Calculated properties

## FeV2O4 (Fd-3m)
vdW-DF2 results
elastic constant C33: 198 GPa
elastic constant C44: 52.0 GPa
elastic constant C66: 52.0 GPa

## Be3Mn4Si3O12S (P-43n)
r2SCANh results
computed least direct gap: 4.46 eV

## B₆Eu (Pm3̄m)
r2SCAN+rVV10 results
formation energy: -0.6 eV per atom

## Cl₄Ti (P2₁/c)
rev-vdW-DF2 results
volume: 29 Å³ per atom
experimental value: volume = 29.62 Å³/atom (150 K, diffraction)